First-principles data

Within r²SCAN+rVV10, a (10-11)-oriented surface of Pd3Pb3Bi4 [R-3, rhombohedral] is found to have a work function Φ of 4.19 eV. SmPtAl [Pnma, orthorhombic] was studied in DFT-r2SCAN, where its bulk elastic modulus equals 115 GPa. Within DFT-r2SCAN, the (20-21) surface of Ga2O3 [P61] (remark: may be polar) is found to have an E_surf of 1.21 J m⁻². Within an estimate of Ce³⁺'s light (r²SCAN+U ΔSCF and a learned potential's force constants, scaled to measurement), SrHf(BO3)2 [R-3, rhombohedral] is found to have an estimated E_em (Ce³⁺, 5d→4f) of 3.91 eV. MnHPO3·H2O [Cc, monoclinic] was studied in r²SCAN+U+rVV10, where its exfoliation energy (E_exf) equals 13.0 meV Å⁻². Within derived from HSE06, and from the study of self-trapping (r²SCAN, with the carrier's self-interaction removed), with any spin-orbit correction, ScV3O9 [C2/c] is found to have a calculated band gap (including any spin-orbit correction) minus the self-trapped hole level depth of 2.63 eV. Within DFT-r2SCAN, Hf4ZnN2 [Cmcm, orthorhombic] is found to have a bulk elastic modulus of 192 GPa. Within DFT-r2SCAN, Ca2FeIr5B2 [P4/mbm] is found to have a net magnetic moment μ of 0.38 Bohr magnetons per atom.